Calculated properties

ordered Ta0.5Nb1.5CN (C2/m)
functional: SevenNet-0 (machine-learned potential)
volume: 11.2 Å³/atom

ZrN (Fm-3m), on the lattice of TiN
functional: PBE
density of states within about 0.2 eV of the Fermi level: 0.252 states/eV per atom
mean Fermi velocity: 12.43 10⁵ m/s

FeCoNi2 (I-4m2)
functional: MACE-MPA-0 (machine-learned potential)
bulk modulus: 193 GPa

BeCdZnSe3 (P3m1)
functional: MACE-MPA-0 (machine-learned potential)
formation energy: -0.63 eV/atom

Co2CrSi (Fm-3m)
functional: PBEsol
net magnetic moment: 1.00 μB/atom

ordered WS1.2Se0.8 (Cm)
functional: GFN1-xTB (tight binding)
lowest optical phonon at the zone centre (negative if imaginary): 63.43 cm⁻¹

Y4Sb2Se3 (P-43m), with the lattice vectors of Y4Sb2Te3
functional: PBE
calculated band gap: 0.40 eV

V2O5 (P-1)
functional: PBE+D3(BJ)
density: 3.246 g/cm³
mean distance to the nearest neighbour: 1.673 Å
lattice constant a: 4.399 Å
lattice constant b: 6.558 Å
lattice constant c: 6.665 Å
shortest distance from V to another atom: 1.585 Å
measured: V2O5 (Pmmn): density = 3.357 g/cm³

Rb3PBr6 (Fm-3m)
functional: SevenNet-0 (machine-learned potential)
lowest optical phonon at the zone centre (negative if imaginary): -34.97 cm⁻¹

GaN (P63/mmc)
functional: PBE
energy relative to the wurtzite structure: 609.8 meV/atom

ZnSiO3 (Ibam), ε_biax = +1.5% in the (001) plane
functional: PBEsol
volume: 14.4 Å³/atom
measured: unstrained ZnSiO3 (C2/c): volume = 11.05 Å³/atom (diffraction)

ordered Hf0.5Zr0.25Ti0.25O2 (R3m)
functional: SevenNet-0 (machine-learned potential)
formation energy: -3.29 eV/atom